DFT results

RbGeH2 [#5]; N12-SX; computed electronic band gap 2.71 eV
Nb5Ta [#12]; DFT-PBEsol; computed electronic band gap 0.00 eV
InGa2SbAs2 [Cm]; hybrid DFT (HSE06); computed electronic band gap 0.62 eV
BiSbTe3 [#10], at 0.5 GPa; HISS+SOC (remark: doubtful: the k-points may have missed a band edge, or a crossing of bands); computed electronic band gap 0.29 eV
BaAgSnSb [#63], on the lattice of BaCuSnSb; DFT (LDA); computed electronic band gap 0.00 eV
LuAgSSe [#166], +3% biaxial strain in the (11-20) plane; hybrid DFT (HSE06); computed electronic band gap 2.15 eV
NaAsSe2 [#166]; LC-ωPBE; computed electronic band gap 5.45 eV [measured: NaAsSe2 (gamma, monoclinic Pc): band gap = 1.87 eV (powder, 300 K, diffuse reflectance)]
BeS [#164], -1% biaxial strain in the (0001) plane; rVV10; computed electronic band gap 3.57 eV [measured: unstrained BeS (F-43m): band gap = 5.5 eV]